First-principles data

We ran DD-r2SCANH with spin-orbit coupling on O4 Sn1 W1 (C2) and found that its theoretical band gap is 3.23 eV. Experimentally, O4 Sn1 W1 (β, P213) has an optical gap of 2.91 eV (powder, microcubes).
When CsTaTe3 (Pna21) is calculated with DFT-PBE, the crystallographic density D_x is 6.07 g/cc, the E_compound − E_competing phases is -51 meV per atom, the cohesive energy E_c is 3.84 eV/atom and the DOS at E_F is 0.268 per eV per atom.
We ran DFT-r2SCAN on Mo1 O6 Sr2 Ta1 (I4/m) and found that its V/N is 13.0 Å³/atom.
We ran DFT-HSE06 on K5Na3O4 (I-42m) and found that its magnetic moment is 0.00 μB per atom.
We ran DFT-PBE on ErVB3 (P21/m) and found that its crystallographic density D_x is 7.68 g/cc, its E_compound − E_competing phases is 14 meV per atom and its DOS at E_F is 0.35 per eV per atom.
We ran DFT-PBE on Lu4 O4 S1 Se1 (C2/c) and found that its V/N is 16.1 Å³/atom.
We ran r2SCAN+rVV10 on Al2 O6 Sb1 Tl1 (C2/m) and found that its crystallographic density D_x is 5.37 g/cc, its E_compound − E_competing phases is 107 meV per atom and its cohesive energy E_c is 5.27 eV/atom.
We ran DFT-HSE06 on vacancy-ordered double perovskite Cs2PtBr6 (Fm-3m) and found that its theoretical band gap is 2.26 eV. When Cs2PtBr6 (Fm-3m) is measured, the optical gap is 1.88 eV (powder).
We ran DFT-r2SCAN on Ba3 O6 Tm2 (R3) and found that its V/N is 19.5 Å³/atom.
When Mn1 O4 U1 (R-3m) is calculated with r2SCAN+rVV10, the crystallographic density D_x is 8.46 g/cc, the E_compound − E_competing phases is 78 meV per atom and the cohesive energy E_c is 6.35 eV/atom. Measurements on Mn1 O4 U1 (Imma) find a density of 7.57 g/cm³ (X-ray density).
We ran DFT-PBE on I6 Rb2 Sn1 (Fm-3m) and found that its V/N is 46.5 Å³/atom. Measurements on it find a volume of 43.36 Å³/atom (diffraction).
When K2 Na1 Sb1 (Fm-3m) is calculated with r2SCAN+rVV10, the V/N is 35.2 Å³/atom.
We ran r2SCANh on Lu2 O4 Sr1 (Cmcm) and found that its magnetic moment is 0.00 μB per atom.
When B3 Lu1 O6 (Cc) is calculated with DFT-PBE, the V/N is 8.4 Å³/atom.
We ran DFT-r2SCAN on NaCl-type NpTe and found that its G-modulus is 30.1 GPa and its Young modulus is 77 GPa.
When MgSiF6 (R-3) is calculated with DFT-r2SCAN, the crystallographic density D_x is 3.08 g/cc, the E_compound − E_competing phases is -60 meV per atom and the cohesive energy E_c is 5.07 eV/atom.
When Cu1 In1 Mn2 Te4 (I-42m) is calculated with r2SCAN linear response, the linear-response magnon bandwidth W is 24 meV, the θ_CW (linear response) is -267 K and the magnon velocity from linear response is 12.4 km s⁻¹.
When Cs1 Ga25 Ge23 Te24 (R3) is calculated with r2SCAN+rVV10, the crystallographic density D_x is 4.72 g/cc, the E_compound − E_competing phases is 23 meV per atom and the cohesive energy E_c is 3.43 eV/atom.
We ran r2SCAN+U on F1 O3 V2 (P2_1) and found that its crystallographic density D_x is 4.53 g/cc, its E_compound − E_competing phases is 26 meV per atom and its DOS at E_F is 0.12 per eV per atom. Experimentally, F1 O3 V2 (rutile, P42/mnm) has a density of 4.57 g/cm³ (X-ray density, X-ray cell).
When Ge1 I3 Li1 (R3m) is calculated with r2SCAN+D4, the V/N is 34.8 Å³/atom.
We ran DFT-PBE on SrSiO3 (P21) and found that its crystallographic density D_x is 3.60 g/cc, its E_compound − E_competing phases is 49 meV per atom and its cohesive energy E_c is 6.07 eV/atom. Experimentally, SrSiO3 (monoclinic, C2/c) has a density of 3.65 g/cm³.
We ran DFT-r2SCAN on Lu1 Mn1 Sn1 (P4/nmm) and found that its largest local moment is 3.99 μ_B, its saturation magnetic polarisation J_s is 0.00 T, its absolute spin polarisation at the Fermi level is 0.0 % and its energy advantage of parallel spin alignment over the best alternative arrangement is -5.4 meV per magnetic atom.
We ran DFT-r2SCAN on MgUHf2N4 (I4/mmm) and found that its G-modulus is 130 GPa and its Young modulus is 325 GPa.
When PtGeTe (P213) is calculated with DFT-r2SCAN, the formation energy is -0.48 eV/atom.
We ran DFT-r2SCAN on BiO2 (Pna21) and found that its V/N is 14.8 Å³/atom. In the lab, BiO2 (P21/m) shows a volume of 23.80 Å³/atom (298 K, diffraction).
When Bi2 Cu1 K1 S4 (Cmc2_1) is calculated with DFT-HSE06, the theoretical band gap is 1.43 eV.
We ran DFT-r2SCAN on Ba1 Cu2 S2 (Pnma) and found that its crystallographic density D_x is 5.67 g/cc, its E_compound − E_competing phases is 3 meV per atom and its cohesive energy E_c is 4.27 eV/atom.
When fergusonite LuTaO4 (C2/c) is calculated with DFT-PBE, the theoretical band gap is 4.12 eV.
We ran r2SCAN+rVV10 on O6 Sr1 V2 (C2/m) (NSP calculation) and found that its G-modulus is 29.2 GPa and its Young modulus is 74.5 GPa.
We ran DFT-r2SCAN on Mn3Cu3SiAs2 (P-62m) and found that its magnetic moment is 0.00 μB per atom.
When F6 Hf1 Rb2 (P-3m1) is calculated with DFT-r2SCAN, the V/N is 17.1 Å³/atom. In experiments on F6 Hf1 Rb2 (P-3m1), the volume is 17.43 Å³/atom (diffraction).
When CuAl3TaN5 (R3m) is calculated with DFT-HSE06, the formation energy is -1.15 eV/atom.